{"formula": "Al₂Ga₃Sb₅ (112̄0) surface", "sg": "R3m, no. 160", "case": "6.6 Å thin film", "xc": "GGA-PBE", "valence band maximum below the vacuum level [eV]": 4.7}
{"formula": "aluminium arsenide (AlAs)", "xc": "MS2", "volume per atom [A^3/atom]": 23, "observed": "volume = 22.67 Å³/atom (diffraction)"}
{"formula": "ZnWO4", "sg": "C2/c", "case": "sheet, 1 layer", "xc": "GGA-PBE", "calculated band gap [eV]": 3.5}
{"formula": "In3GaSe3S", "sg": "Cm", "case": "sheet, 2 layers", "xc": "LDA", "electron effective mass m* [mₑ]": 0.17}
{"formula": "B₆N₃AsP₂", "sg": "Cm, no. 8", "xc": "GGA-PBEsol", "volume per atom [A^3/atom]": 9}
{"formula": "NbMoCN", "sg": "R3m", "case": "W substituting for Mo, 1 in 7", "xc": "LDA", "remark": "doubtful: it includes the strain energy of another functional's geometry", "substitutional energy [eV]": 0.2}
{"formula": "rutile vanadium(IV) oxide (100) surface", "sg": "P4₂/mnm, no. 136", "case": "4.5 Å thin film", "xc": "GGA-PBE", "work function [eV]": 5.3, "observed": "VO2 (P21/c): work function = 4.81 eV"}
{"formula": "PtPdSe2S2", "sg": "P21/c", "case": "(010) surface, 5.6 Å film", "xc": "GGA-PBE", "electron affinity χ [eV]": 4.9}